Task: estimate the GLLB-SC result for potassium barium tin iodide (K2BaSnI6) in R3.
Answer: theoretical energy gap 4.6 eV

Task: estimate the DFT-r2SCAN result for yttrium aluminum telluride (Y3AlTe6) in R-3.
Answer: electron band mass 0.55 m_e

Q: What does MACE-MPA-0 (machine-learned potential) give for lanthanum palladium zinc oxide (La2PdZnO6) in R-3?
A: The mean atomic volume is 13 Å³ per atom.

Task: estimate the r2SCAN+D3(BJ) result for C10H8Cl2AgI2N2 in P-1.
Answer: unit-cell edge length a 4.036 angstrom, lattice constant b 8.422 angstrom, c 10.21 angstrom, density 2.860 g/cc, ⟨d_NN⟩ 1.365 angstrom and shortest bond length from Cl to its first coordination sphere 2.485 angstrom

Task: estimate the GW (G0W0@PBE) result for BaC2 in C2/m.
Answer: theoretical energy gap 3.6 eV

Q: What does DFT-HSE06 give for PdSe in P63/mmc?
A: The theoretical energy gap is 0.0 eV.
Experiment gives PdSe (B34, P42/m) a band gap of 0.2 eV (polycrystal, thermal gap, n-type).

Task: estimate the PET-MAD-S 1.6 (machine-learned potential) result for Ir7In in Fm-3m.
Answer: bulk modulus 270 GPa

Q: What does DFT-PBEsol give for sodium indium fluoride (Na5InF8) in C2/m (remark: doubtful: it relaxed to a cell whose proportions differ from the given one's by over 8%)?
A: The hole effective mass (harmonic mean over directions) is 7.571 m_e.

Q: What does DFT-r2SCAN give for indium gallium phosphide (In3GaP4) in I-42m?
A: The density is 4.608 g/cc, the ⟨d_NN⟩ is 2.444 angstrom, the unit-cell edge length a is 5.791 angstrom, the c is 11.56 angstrom and the average of the 4 shortest interatomic distances from the P site is 2.508 angstrom.

Task: estimate the DFT-r2SCAN result for Al4Sb3Se in Cmmm.
Answer: theoretical energy gap 0.0 eV

Q: What does DFT-r2SCAN give for mercury magnesium zinc telluride (HgMg2ZnTe4) in Pmm2?
A: The heat of formation is -0.7 eV per atom.

Task: estimate the DFT-PBEsol result for sodium cadmium zinc fluoride (Na2CdZnF6) in Fm-3m.
Answer: mean atomic volume 14 Å³ per atom

Q: What does MACE-MPA-0 (machine-learned potential) give for Sc2MnNi2 intermetallic in Immm (remark: not the ground state)?
A: The mean atomic volume is 16 Å³ per atom.

Task: estimate the PET-OMAD-S+D3(BJ) (machine-learned potential) result for CS14 in R-3m.
Answer: mean atomic volume 23 Å³ per atom
When it is measured, the volume is 25.30 Å³/atom (diffraction).

Task: estimate the PET-MAD-S 1.6 (machine-learned potential) result for lead mercury sulfide (PbHgS2) in P3m1.
Answer: mean atomic volume 31 Å³ per atom

Q: What does DFT-r2SCAN give for W2Co3Cu intermetallic in R-3m?
A: The density of states within about 0.2 eV of the Fermi energy is 0.861 states/eV per atom, the degree of spin polarisation around E_F is -31.66 %, the G_Hill is 104.6 GPa, the Young's modulus (Voigt–Reuss–Hill average) is 275.8 GPa, the c11 is 431.9 GPa and the c12 is 190.0 GPa.